Calculated properties

La3FeBi in R3m
functional: DFT-r2SCAN
remark: without LO-TO splitting
highest-frequency Γ mode without LO–TO splitting: 131 cm-1

LaLiSTe in R-3m, -0.75% biaxial strain in the (10-10) plane
functional: DFT-r2SCAN
remark: without LO-TO splitting
highest-frequency Γ mode without LO–TO splitting: 316 cm-1

GePb3C3Sn in Amm2
functional: HISS
remark: without LO-TO splitting
highest-frequency Γ mode without LO–TO splitting: 541 cm-1

AlB2As3 in I-4m2, at 2.5 GPa
functional: DFT-PBEsol
remark: without LO-TO splitting
highest-frequency Γ mode without LO–TO splitting: 663 cm-1

21R-SiC in R3m, +2.4% uniaxial strain along [1-100]
functional: DFT-r2SCAN
remark: without LO-TO splitting
highest-frequency Γ mode without LO–TO splitting: 952 cm-1
lab value: unstrained SiC (3-layer polytype, F-43m): highest zone-centre phonon = 795 cm⁻¹ (Raman)

Mg2SeTe in I-42d, -0.75% biaxial strain in the (100) plane
functional: DFT-PBEsol
remark: without LO-TO splitting
highest-frequency Γ mode without LO–TO splitting: 301 cm-1

HfBe2 in P6/mmm
functional: DFT-PBEsol
remark: without LO-TO splitting
highest-frequency Γ mode without LO–TO splitting: 627 cm-1

MoSiGe in P3_212, at 3 GPa
functional: PET-OMat-S+D3(BJ) (machine-learned potential)
remark: without LO-TO splitting
highest-frequency Γ mode without LO–TO splitting: 376 cm-1

ZnGaAlSeTe3 in P1
functional: SevenNet-l3i5 (machine-learned potential)
remark: without LO-TO splitting
highest-frequency Γ mode without LO–TO splitting: 323 cm-1

Ba2MgAs2 in Cmc2_1
functional: DFT-PBEsol
remark: without LO-TO splitting
highest-frequency Γ mode without LO–TO splitting: 253 cm-1

KLiCu2Br4 in I222, +1% uniaxial strain along [010]
functional: HISS
remark: without LO-TO splitting
highest-frequency Γ mode without LO–TO splitting: 308 cm-1

TiP-type MoC, at 12 GPa
functional: PET-OMat-S (machine-learned potential)
remark: without LO-TO splitting
highest-frequency Γ mode without LO–TO splitting: 743 cm-1